Computed values

r2SCAN meta-GGA gives Hf2Pt3 (Cmcm) a volume per atom of 17.5 Å³ per atom.

r2SCAN meta-GGA gives W5Ta (P4/mmm) (+2% biaxial strain in the (001) plane) a lattice parameter a of 3.251 Å, a unit-cell edge length c of 9.449 Å, a ρ of 18.30 g/cm^3, an average nearest-neighbor distance of 2.777 Å, a shortest bond length from Ta to its first coordination sphere of 2.811 Å and a maximum first-shell bond length around tantalum of 2.811 Å.

HSE06 hybrid DFT gives ZrPo (P63/mmc) (+0.5% uniaxial strain along [1-100]) a lowest optical-branch frequency at the BZ center (negative for an imaginary mode) of 95.28 1/cm.

vdW-DF3-opt1 predicts that La4Y2Ge3Se3 (C2/m) has a near-Fermi-level density of states (DOS, window half-width ≈ 0.4 eV) of 0.395 states/eV per atom.

MS-PBEl predicts that AgAlO2 (P63/mmc) has a volume per atom of 11.2 Å³ per atom. Experimentally, AgAlO2 (P63/mmc) has a volume of 11.09 Å³/atom (diffraction).

HSE06 hybrid DFT gives In4AlP4As (R3m) (-1% biaxial strain in the (11-20) plane) an out-of-plane strain ε⊥ for the (11-20) orientation of 0.694 %.

DFT (PBEsol) gives scheelite-type barium tungsten oxide (I4_1/a) a calculated bandgap of 4.61 eV.

Stillinger-Weber (force field) predicts that Hg2Zn2S3Se (R3m) has an arithmetic mean of the Voigt and Reuss shear moduli of 29.16 GPa, a Young's modulus E in the Hill approximation of 77.50 GPa, a C11 of 115.6 GPa, a C12 of 55.67 GPa, a C13 of 52.91 GPa and a C33 of 126.3 GPa.

r2SCAN+D3(BJ) gives 1T-TaS2 (P-3m1) (-2% uniaxial strain along [11-20]) an average transverse strain of 0.431 %.

DFT (PBEsol) gives Ca2SbI (P3m1) a ρ of 3.617 g/cm^3, an average nearest-neighbor distance of 3.079 Å, a lattice parameter a of 4.656 Å, a unit-cell edge length c of 8.042 Å and a Sb-site bond length averaged over the 6 nearest neighbours of 3.084 Å.

DFT (PBEsol) predicts that Cd3Mg2Te5 (R3m) has a volume per atom of 33.9 Å³ per atom.

r2SCAN meta-GGA gives Ti3PtSi4 (Pm) (uniaxially strained by -1.5% along [001]) a volume per atom of 14.7 Å³ per atom.